r²SCAN+U predicts that Cr2O(PO4)2 (Pnma) has a shortest P–O bond length of 1.50 Å and a shortest Cr–O bond length of 1.82 Å. r²SCAN+rVV10 predicts that trigonal LaY$_2$Bi$_3$ (P$\bar{3}$m1, trigonal) has a La 5d partial density of states at the Fermi level per eV per La atom of 0.14, a La 4f partial density of states at the Fermi level per eV per La atom of 0.032, an Y 4d partial density of states at the Fermi level per eV per Y atom of 0.12, a Bi 6s partial density of states at the Fermi level per eV per Bi atom of 0.00 and a Bi 6p partial density of states at the Fermi level per eV per Bi atom of 0.078. DFT (r2SCAN) gives tetragonal CaThN$_2$ (I4$_1$/amd, tetragonal) an average Bader volume per Ca atom of 12.7 Å^3, an average Bader volume per Th atom of 19.2 Å^3 and an average Bader volume per N atom of 17.5 Å^3. r²SCAN+rVV10 predicts that triclinic CH$_7$N$_5$O$_3$ (P$\bar{1}$, triclinic) has a mean net atomic charge of C from Bader analysis of 1.84 e, a mean net atomic charge of H from Bader analysis of 0.48 e, a mean net atomic charge of O from Bader analysis of -0.59 e and a mean net atomic charge of N from Bader analysis of -0.68 e. DFT (r2SCAN) predicts that Zr2CuGa2 (C2/m) has a mean imaginary dielectric constant ε₂ due to interband transitions at wavelengths of 800 to 2500 nm of 35. DFT (r2SCAN) gives orthorhombic RuGa$_2$ (Fddd, orthorhombic) a ΔE$_f$ of -0.44 eV atom⁻¹. In the lab, RuGa2 (Fddd) shows a formation enthalpy of -123 kJ/mol (give or take 0.017, by direct synthesis calorimetry). r²SCAN+rVV10 predicts that tetragonal SrLa$_2$AlO (P4/mmm, tetragonal) has an O-site V$_{zz}$ of 0.53 ×10²¹ V/m², an EFG asymmetry parameter η at the O site of 0.00, an O quadrupolar coupling constant C$_Q$ (absolute value) of 0.329 MHz and a highest O NQR frequency of 0.099 MHz. r²SCAN+U+rVV10 gives Mn(NH3)2F2 (C2/m) an energy above the hull (EAH) of 0.0 meV atom⁻¹ and a mass density of 2.36 g/cm³. DFT (r2SCAN) gives orthorhombic Y$_2$Ni$_3$Sn$_5$ (Cmc2$_1$, orthorhombic) a V/N of 20.0 A^3/atom. DFT (r2SCAN) predicts that cubic Lu$_3$HgN (Pm$\bar{3}$m, cubic) has a 400–700 nm absorption cross section per volume of a sphere in water in the small-particle limit of 12 μm²/μm³ and a 700–1350 nm absorption cross section per volume of a sphere in water in the small-particle limit of 3.8 μm²/μm³. r²SCAN+rVV10 shifted to the HSE06 gap predicts that monoclinic lutetium chloride (C2/m, monoclinic) has a threshold energy for direct absorption of 1 per micrometer of 6.56 eV, a computed absorption threshold measured from the band-gap energy of 0.40 eV, a threshold energy for direct absorption of 10 per micrometer of 6.78 eV, a 589 nm absorption coefficient due to k-conserving transitions of 0.00 per μm and a limiting efficiency of a 0.5-micrometre-thick solar cell based on the direct absorption spectrum of 0.0 %. r²SCAN+U predicts that CrOF (P21/m) has a shortest Cr–O bond length of 1.88 Å and a shortest Cr–F bond length of 1.92 Å.